compound  symmetry  theory  result  lab value
orthorhombic Ti2W5  Fmmm, No. 69  GGA-PBE  D(E) averaged from about 0.2 eV below to about 0.2 eV above EF 0.878 states/eV per atom  -
tetragonal TiCo2Al  P4/mmm, No. 123  DFT-LDA  D(E) averaged from about 0.2 eV below to about 0.2 eV above EF 0.815 states/eV per atom; average vF 2.604 10⁵ m/s; spin polarisation in the vicinity of the Fermi level 4.34 %; highest spin moment of any atom 0.147 Bohr magnetons  TiCo2Al (Fm-3m): ordered moment 0.35 μB (for Co)
orthorhombic PdNiSi2  Pmn2_1, No. 31  vdW-DF-C09  D(E) averaged from about 0.2 eV below to about 0.2 eV above EF 0.264 states/eV per atom  -
orthorhombic LaAl2  Cmmm, No. 65  PBE+D3(BJ)  D(E) averaged from about 0.2 eV below to about 0.2 eV above EF 0.601 states/eV per atom  -